Computed values

PBE gives trigonal intermetallic CeHf2W6 (P-3m1) (NM calculation) an atomic volume of 19 A^3/atom.
r2SCAN predicts that cubic intermetallic PdIn (Pm-3m) has an atomic volume of 17 A^3/atom.
r2SCAN predicts that ilmenite-type ZnTiO3 (R-3) has an atomic volume of 10 A^3/atom.
r2SCAN gives hexagonal intermetallic ScPt2Sn (P6_3/mmc) an atomic volume of 19 A^3/atom. As measured, ScPt2Sn (Fm-3m) has a volume of 17.28 Å³/atom (diffraction).
r2SCAN+rVV10 gives Tl3TaTe4 (I-43m) an atomic volume of 36 A^3/atom.
r2SCAN+rVV10 gives hexagonal platinum boride Pt2B (P6_3/mmc) an atomic volume of 13 A^3/atom.
r2SCAN+rVV10 predicts that cubic palladium bismuth hydride Pd3BiH (Pm-3m) has an atomic volume of 14 A^3/atom.
r2SCAN gives SrSmAl6 (P-6m2) an atomic volume of 22 A^3/atom.